DFT results

crystal; space group; system; functional; result; measured
Ba₄TcO₆; I4/mmm, tetragonal; -; HSE; "computed minimum direct band gap 3.04 eV; computed band gap with SOC 2.73 eV"; -
V₂Mo₂O₁₁; P1, triclinic; -; HSE; "computed minimum direct band gap 2.56 eV; computed band gap with SOC 2.53 eV"; -
NiSc₇I₁₂; R3̄, rhombohedral; -; HSE; computed minimum direct band gap 0.95 eV; -
CsSnIO6; P312; -; r2SCANh; "computed minimum direct band gap 4.22 eV; computed band gap with SOC 4.08 eV; ρ 4.78 g/cm^3; E_hull (compound itself excluded from the hull) 47 meV atom⁻¹"; -
RaSi₅PN₉; Pmn2₁, orthorhombic; -; HSE; "computed minimum direct band gap 4.87 eV; computed band gap with SOC 4.71 eV"; -
GeAsSe; Pnna, orthorhombic; -; HSE; "computed minimum direct band gap 2.38 eV; computed band gap with SOC 2.25 eV"; -
alpha-LiUO₂(AsO₄); -; -; HSE; "computed minimum direct band gap 4.56 eV; computed band gap with SOC 4.26 eV"; -
Rb₆Mo₂O₉; Fm3̄m, cubic; -; HSE; "computed minimum direct band gap 2.97 eV; computed band gap with SOC 2.94 eV"; -
CaSnF₆; P3̄1c, trigonal; -; HSE; computed minimum direct band gap 8.08 eV; -
Ga₃Al₅Sb₈; P4̄, tetragonal; -; HSE; computed minimum direct band gap 1.56 eV; -
InAlSb2; I-42d; -; HSE; "computed minimum direct band gap 1.26 eV; computed band gap with SOC 1.03 eV; ρ 5.00 g/cm^3; E_hull (compound itself excluded from the hull) 2 meV atom⁻¹"; -
LiSbO₃; R3c, rhombohedral; -; HSE; computed minimum direct band gap 3.92 eV; -
B20 RuGe; P2₁3, cubic; -; HSE; "computed minimum direct band gap 0.70 eV; computed band gap with SOC 0.52 eV"; band gap = 0.15 eV (B20 cubic, ceramic, electrical resistivity)
Zn2Ga2O5; Cmcm; -; HSE; "computed minimum direct band gap 2.84 eV; computed band gap with SOC 2.84 eV"; -
Na₂Cd₃(PO₄)₂F₂; P2₁/c, monoclinic; spin-restricted; r2SCAN+rVV10; computed minimum direct band gap 3.50 eV; -
Cs₃(SH)₂(SeH); P1̄, triclinic; -; HSE; "computed minimum direct band gap 3.94 eV; computed band gap with SOC 3.86 eV; ρ 3.04 g/cm^3; E_hull (compound itself excluded from the hull) -1 meV atom⁻¹"; -